First-principles data

At the PET-MAD-S 1.6 (machine-learned potential) level, rhombohedral Pb4ZnS2Te3 (R3m) shows a ΔH_f of -0.42 eV atom⁻¹.
According to DFT-PBEsol, orthorhombic CaPd2AsP3 (Imm2) (remark: doubtful: the cell and its end members may not have kept one structure) has a mixing enthalpy with respect to I4/mmm CaPd2P4 and I4/mmm CaPd2As4 of 16.44 meV atom⁻¹.
According to DFT-PBEsol, tetragonal Al2S2Se (I41md) has a bulk modulus K of 29 GPa.
According to PET-OMAD-S (machine-learned potential), tetragonal calcium aluminum telluride (CaAl2Te4) (I422) has a ΔH_f of -0.74 eV atom⁻¹.
According to OFR2, trigonal gallium tin antimonide (GaSnSb) (P-3m1) (uniaxially strained by +1.5% along [1-100]) has a V/N of 30.8 Å³ per atom.
According to DFT-PBEsol, monoclinic Ni-Pt compound NiPt4 (C2/m) has a density of electronic states g(E) within roughly 0.4 eV on either side of the Fermi level of 1.455 states/eV per atom, a spin polarisation near the Fermi level of -19.68 %, a highest Gamma-point phonon wavenumber of the calculated cell of 258.9 cm⁻¹ and a maximum site-projected spin moment of 0.791 μ_B.
According to DFT-r2SCAN, tetragonal Zr-Au-Cu compound Zr2AuCu (I4/mmm) has a density of electronic states g(E) within roughly 0.2 eV on either side of the Fermi level of 1.002 states/eV per atom, an avg. Fermi velocity v_F of 4.778 10⁵ m/s, an unscreened plasma frequency along c of 5.832 eV, a product of resistivity and electron mean free path, averaged over directions of 6.696 10⁻¹⁶ Ω m², a basal-plane resistivity scaling figure of merit (ρ_0λ) of 6.010 10⁻¹⁶ Ω m² and a c-axis resistivity scaling figure of merit (ρ_0λ) of 8.678 10⁻¹⁶ Ω m².
In experiments on Cu2ZnGeTe4 (I-42m), the thermal conductivity is 3.8 W/(m K) (295 K, less the electrons' part, room-temperature lattice conductivity). According to DFT-r2SCAN, stannite-type Cu2ZnGeTe4 has a softest optical mode frequency at q = 0 (negative if unstable) of 55.30 cm⁻¹, a directionally averaged lattice thermal conductivity κ_L at 300 K of 10.17 W m⁻¹ K⁻¹, a κ_L (⊥ c, 300 K) of 10.73 W m⁻¹ K⁻¹, a lattice thermal conductivity parallel to c (300 K) of 9.045 W m⁻¹ K⁻¹ and an average lattice thermal conductivity of the isotopically pure crystal at 300 K of 10.44 W m⁻¹ K⁻¹.
When LiF (Fm-3m) is measured, the volume is 8.17 Å³/atom (diffraction). According to SCAN+rVV10, zinc-blende LiF (F-43m) has a V/N of 9.6 Å³ per atom.
At the PBEsol+D3 level, rhombohedral La6BiAsO12 (R-3) (remark: doubtful: it includes the strain energy of another functional's geometry) shows a ΔH_f of -2.94 eV atom⁻¹.
According to DFT-HSE06, rhombohedral nickel(III) fluoride (NiF3) (R-3c) (in the unit cell of PdF3) (remark: doubtful: it relaxed to a cell whose proportions differ from the given one's by over 8%) has a density of electronic states g(E) within roughly 0.2 eV on either side of the Fermi level of 0.133 states/eV per atom, a spin polarisation near the Fermi level of 100 % and a maximum site-projected spin moment of 1.311 μ_B.
At the DFT-PBEsol level, TaPt3 (Pm-3m) shows a ΔH_f of -0.56 eV atom⁻¹.